Computed values

Compound & Symmetry & Case & experimental value & Theory & Remark & Volume per atom [Å3/atom] \\
\hline
monoclinic Bi$_2$Sb$_4$SeTe$_8$ & No. 8 & - & - & PET-OMat-S+D3(BJ) (machine-learned potential) & - & 32.0 \\
trigonal Rb$_3$Cl$_2$Br & No. 164 & - & - & optB88-vdW & - & 31.8 \\
trigonal Ge$_3$Sb$_4$ & No. 159 & - & - & DFT-PBEsol & - & 30.3 \\
hexagonal MoTiN$_2$ & No. 194 & - & - & WC & - & 9.7 \\
tetragonal ordered Sc$_{0.6}$In$_{0.4}$N & No. 139 & - & - & PW91 & - & 12.2 \\
tetragonal rutile tin dioxide & - & - & volume = 11.92 Å³/atom (diffraction) & DFT (LDA) & - & 12.2 \\
Bi3Te2Se & P3m1 & - & - & PBE+D3(BJ) & - & 31.9 \\
monoclinic ordered In$_{0.25}$Ga$_{0.25}$Al$_{0.5}$As$_{0.5}$Sb$_{0.5}$ & No. 6 & +2.4% biaxial strain in the (001) plane & - & SevenNet-l3i5 (machine-learned potential) & - & 29.2 \\
orthorhombic Ti$_2$ZrBa$_3$O$_9$ & No. 25 & - & - & rigid-ion Morse (force field) & doubtful & 13.5 \\
MnCoSn2 & P2/m & - & - & MACE-MPA-0 (machine-learned potential) & - & 18.1 \\
monoclinic ordered Hf$_{0.25}$Zr$_{0.25}$Ti$_{0.5}$Se$_2$ & No. 6 & - & - & DFT-PBE & - & 22.3 \\
hexagonal TaSiC$_2$ & No. 186 & - & - & PET-MAD-S 1.6 (machine-learned potential) & - & 12.3 \\
α-Zn3P2 & P42/nmc & - & volume = 18.59 Å³/atom (diffraction) & PET-OMAD-S (machine-learned potential) & - & 17.9 \\
cubic Ti$_2$Ni & No. 225 & - & Ti2Ni (Fd-3m): volume = 15.11 Å³/atom (diffraction) & MACE-MPA-0 (machine-learned potential) & - & 16.2 \\
tetragonal ordered Sr$_{0.5}$Ca$_{0.5}$SnO$_3$ & No. 123 & - & - & CHGNet 0.3.0 (machine-learned potential) & - & 13.7 \\
gamma-germanium nitride & No. 227 & - & - & DFT-PBEsol & - & 10.0 \\
RuNiAl2 & P4mm & - & - & DFT-PBE & - & 12.9 \\
rhombohedral ordered LiTa$_{0.5}$Nb$_{0.5}$O$_3$ & No. 146 & +0.75% biaxial strain in the (0001) plane & - & SevenNet-l3i5 (machine-learned potential) & - & 11.8 \\
tetragonal CoRu$_7$ & No. 123 & - & - & MACE-MPA-0 (machine-learned potential) & - & 13.6 \\
orthorhombic GaYBa$_2$Te$_5$ & No. 36 & -3.6% uniaxial strain along [001] & unstrained GaYBa2Te5 (Cmc21): volume = 34.73 Å³/atom (153 K, diffraction) & CHGNet 0.3.0+D3(BJ) (machine-learned potential) & - & 33.7 \\
CaSc2Sn2 & P4mm & at 8 GPa & - & PET-MAD-S 1.6 (machine-learned potential) & doubtful: it relaxed to a cell whose proportions differ from the given one's by over 8% & 28.9 \\
orthorhombic ordered PbZr$_{0.5}$Ti$_{0.5}$O$_3$ & No. 25 & started as Pm & - & SevenNet-0 (machine-learned potential) & - & 14.5 \\
cubic TaPb$_2$AlO$_6$ & No. 225 & - & - & SevenNet-0 (machine-learned potential) & - & 12.4 \\
orthorhombic Sn$_8$AuPd & No. 21 & +1.5% biaxial strain in the (100) plane & - & DFT-r2SCAN & - & 25.3 \\
SnGeSi6 & P-42m & at 1 GPa & - & DFT-PBE & - & 22.2 \\
trigonal Nb$_4$Zr$_2$C$_3$N$_3$ & No. 156 & +1.2% biaxial strain in the (10-10) plane & - & DFT-PBE & - & 11.6 \\
orthorhombic VAlO$_2$Se$_2$ & No. 65 & - & - & DFT-PBEsol & - & 14.3 \\
orthorhombic PtCo$_2$O$_4$ & No. 74 & - & - & DFT-r2SCAN & not the ground state & 11.1 \\
monoclinic Mo$_6$C$_5$ & No. 12 & - & - & DFT-r2SCAN & - & 10.9 \\
diamond-cubic Ge & Fd-3m & - & volume = 22.64 Å³/atom (298 K, diffraction) & GFN1-xTB (tight binding) & - & 24.4 \\
tetragonal Al$_2$CoRu & No. 123 & -1.6% biaxial strain in the (001) plane & - & DFT-PBEsol & - & 12.1 \\
monoclinic ordered HgTe$_{0.25}$S$_{0.25}$Se$_{0.5}$ & No. 6 & - & - & AM05 & - & 29.8 \\